Measurements on Mn3Sn (P63/mmc) find an ordered moment of 3 μB (for Mn, by neutron diffraction). With PBEsol, we obtain for Mn₃Sn intermetallic (space group P6₃/mmc, #194) a largest local magnetic moment (spin contribution) of 1.611 μ_B.
With PBE, we obtain for EuAg₃Au₂ intermetallic (space group Cmmm, #65) a largest local magnetic moment (spin contribution) of 6.777 μ_B.
With LDA, we obtain for a sheet of CrSBr (space group Pmmn) (2 layers) a largest local magnetic moment (spin contribution) of 3.206 μ_B.
With rVV10, we obtain for a neutral Ba interstitial in barium thorium bromide BaThBr₆ (space group Pmma, #51) (32 atoms/cell) a largest local magnetic moment (spin contribution) of 0.329 μ_B.
With PBE, we obtain for a 2D sheet of chromium chloride CrCl₃ a largest local magnetic moment (spin contribution) of 2.840 μ_B.
With PBEsol, we obtain for the (010) face of mattagamite (CoTe₂) (9.4 Å thin film) (remark: doubtful) a largest local magnetic moment (spin contribution) of 0.099 μ_B.
With PBE, we obtain for a substitutional Zn impurity at the Al site in SbNi₂AlO₆ (space group R3, #146) (substitution level 1/4) a largest local magnetic moment (spin contribution) of 1.488 μ_B.
With r²SCAN, we obtain for NaLiMgMn₃O₈ (space group R3m, #160) a largest local magnetic moment (spin contribution) of 2.580 μ_B.
With r2SCAN+rVV10, we obtain for a 2D sheet of NiPS₃ (space group C2/m, #12) (2L) (remark: not the ground state) a largest local magnetic moment (spin contribution) of 1.408 μ_B.
With PBEsol, we obtain for the R-MnO₂ (001) surface (4.6 Å thin film) (remark: not the ground state) a largest local magnetic moment (spin contribution) of 2.801 μ_B.
With PBEsol, we obtain for the LiCrPBr (112̄0) surface (space group P3m1, #156) (5.3 Å thin film) a largest local magnetic moment (spin contribution) of 3.193 μ_B.
With HSE06, we obtain for rutile CrO₂ a largest local magnetic moment (spin contribution) of 2.321 μ_B.